Calculated properties

spinel magnesium indium sulfide was studied in r²SCAN+rVV10, where its atomic volume equals 22 A^3/atom. Measurements on MgIn2S4 (Fd-3m) find a volume of 21.80 Å³/atom (diffraction). Within PBEsol, quasi-harmonic to first order, Rh2Te3 in R-3c, rhombohedral is found to have a DFT-PBEsol average linear TEC in the range 300–1000 K of 7.3 10⁻⁶/K, an average Grüneisen parameter at 300 K (PBEsol) of 1.27, a coefficient of linear thermal expansion parallel to the a axis at 300 K calculated with PBEsol of 13.6 10⁻⁶/K, an αb (300 K, PBEsol) of 13.6 10⁻⁶/K and a PBEsol linear thermal expansion coefficient along the c axis at 300 K of -6.2 10⁻⁶/K. Within r2SCAN, MoPt2-type Pt2W is found to have an atomic volume of 15 A^3/atom. Within r2SCAN, ZnErCsTe3 in Cmcm, orthorhombic (remark: 4f levels left out) is found to have a computed E_gap of 1.8 eV. Experimentally, ZnErCsTe3 (Cmcm) has a band gap of 2.12 eV (approximate value). Within r²SCAN+rVV10, Na3BF6 in I-4, tetragonal is found to have an atomic volume of 12 A^3/atom. Within HSE06, cadmium selenite in R-3, rhombohedral is found to have a computed Eg (direct) of 4.38 eV. Within PBEsol, Al3PdLa3Ge2 in P-62m, hexagonal is found to have an intrinsic (phonon-limited) resistivity along the easy transport direction at 300 K of 79.19 micro-ohm cm, a ratio of the largest to the smallest principal resistivity of 1.15, an electron-phonon resistivity at 77 K in the Ziman approximation of 13.95 micro-ohm cm, a phonon-limited temperature coefficient of resistivity α (300 K) of 0.36 % per K, a τ_Drude(300 K) of 8.6 fs and a ħω_p (PBEsol) of 2.62 eV. Na2CoS2 in Ibam was studied in r2SCAN, where its density ρ equals 2.78 g/cc, its energy relative to the most stable decomposition products equals 1 meV per atom and its cohesive energy per atom equals 3.54 eV per atom. Within r2SCAN, CrTlSe2 in P-3m1, trigonal is found to have an atomic volume of 24 A^3/atom. Within r2SCAN, lithium hydride in P63/mmc, hexagonal is found to have a magnetic moment of 0.0 μB per atom. In2Lu in Cmmm, orthorhombic was studied in PBEsol, where its intrinsic (phonon-limited) resistivity along the easy transport direction at 300 K equals 13.18 micro-ohm cm, its ratio of the largest to the smallest principal resistivity equals 1.76, its electron-phonon resistivity at 77 K in the Ziman approximation equals 3.77 micro-ohm cm, its phonon-limited temperature coefficient of resistivity α (300 K) equals 0.34 % per K, its τ_Drude(300 K) equals 12.2 fs and its ħω_p (PBEsol) equals 4.67 eV. Within r2SCAN, δ-titanium nitride is found to have a r2SCAN logarithmically averaged phonon energy ħω_log of 33.6 meV, a clean-limit London penetration depth (r2SCAN) of 33 nm, an intrinsic coherence length ξ0 from r²SCAN of 49 nm, a superconducting gap variation over the Fermi surface (r2SCAN) of 36 % and a twice the first moment of the Eliashberg function α²F(ω) in r2SCAN of 1271 meV².